Calculated properties

Compound & Space group & Case & Functional & Theoretical E_g^dir [eV] & experimental value \\
\hline
TiLaKO4 & P4/nmm & (100) slab, d_slab = 3.8 Å & DFT-HSE06 & 5.117 & bulk TiLaKO4 (P4/nmm): band gap = 4.09 eV (powder) \\
1T-PtSe2 & P-3m1 & ultrathin sheet, 2-layer stack & optB88-vdW & 0.763 & - \\
SnGeSe2 & P21/m & - & HSE06@PBE & 1.263 & - \\
zinc blende GaP & F-43m & (110) slab, d_slab = 7.7 Å & DFT-PBEsol & 1.712 & bulk GaP (F-43m): smallest direct gap = 2.77 eV (298 K, spectroscopic ellipsometry) \\
Sn3Se2Te & Immm & (100) slab, d_slab = 8.7 Å & DFT-HSE06 & 0.961 & - \\
C & R-3 & (10-11) slab, 3.9 Å thick hydrogen-passivated film & non-SCC DFTB+LJ (tight binding) & 7.897 & bulk C (diamond, Fd-3m): smallest direct gap = 7.3 eV (298 K) \\
Hf3S4Se2 & C2/m & ultrathin sheet, 2-layer stack & HSE06@PBE & 1.819 & - \\
beta-ZrNBr & - & - & PBE+D3(BJ) & 2.045 & - \\
Al3GaPAs3 & Cm & (010) slab, d_slab = 6.0 Å & HSE06@PBE & 1.059 & - \\
scheelite HfGeO4 & - & (001) slab, d_slab = 5.3 Å & revPBE & 3.537 & - \\
WSeS & C2/m & ultrathin sheet, 3-layer stack & PBE+D3(BJ) & 1.409 & WSeS (alloy, P63/mmc): optical gap = 1.77 eV (1 layer, micro-photoluminescence peak) \\
SrH4O3 & Pmc21 & ultrathin sheet, number of layers: 1 & HSE06@PBE & 6.075 & - \\
ZnCl2 & R-3m & ultrathin sheet, number of layers: 1 & r2SCAN+rVV10 & 5.290 & - \\
GaAl4As5 & I-4 & - & DFT (LDA) & 1.482 & - \\
YLa3O6 & P3m1 & (11-20) slab, d_slab = 5.8 Å & DFT-PBEsol & 2.663 & - \\
diamond-cubic Ge & Fd-3m & (111) slab, 19.7 Å thick hydrogen-passivated film & DFT-r2SCAN & 0.551 & - \\